Benchmark for C6H4IN3 (P21/c)

Volume: calculated: r2SCAN+rVV10 11.71 Å³/atom | lab: 12.13 Å³/atom (120 K, diffraction)